GGA-PBEsol predicts that CaMnTe2O8 (C2/m, monoclinic) has a G_H of 36.65 GPa, an E_VRH of 93.07 GPa, a largest atomic spin magnetic moment of 2.451 μB, a Voigt-Reuss-Hill Poisson ratio ν_VRH of 0.270, a longitudinal acoustic velocity (polycrystalline average) of 4.962 km/s and an isotropic aggregate V_S of 2.786 km/s. r²SCAN predicts that SrCaF4 (P4/mmm, tetragonal) has an E_form of -4.25 eV/atom. PET-OMat-S (machine-learned potential) predicts that PbZrO3 (P21/m, monoclinic) has a volume per atom of 14.4 Å³ per atom. As measured, PbZrO3 (Pbam) has a volume of 14.27 Å³/atom (100 K, diffraction). r²SCAN gives IrInO4 (I41md) an E_form of -1.17 eV/atom. r2SCAN0 gives HgGa2SnAs4 (I-42m, tetragonal) a computed electronic band gap of 0.89 eV. r²SCAN predicts that HfZr2SiO8 (I-42m) (at 15 GPa) has a cell parameter a of 4.874 angstrom, a lattice parameter c of 10.19 angstrom, a D_calc of 7.098 g/cc, a mean nearest-neighbour distance of 1.860 angstrom, a shortest Zr–X distance (X in the first shell) of 2.001 angstrom and a maximum first-shell Zr–neighbour separation r_max of 2.001 angstrom. WC predicts that CaNiGe (P4/nmm, tetragonal) has a wavenumber of the lowest-lying optical phonon at the Brillouin zone centre (negative if imaginary) of 75.23 cm^-1. LDA+SOC predicts that SiGe4C (P3m1) (+1.5% uniaxial strain along [1-100]) has a D(E) averaged from about 0.2 eV below to about 0.2 eV above E_F of 0.086 states/eV per atom.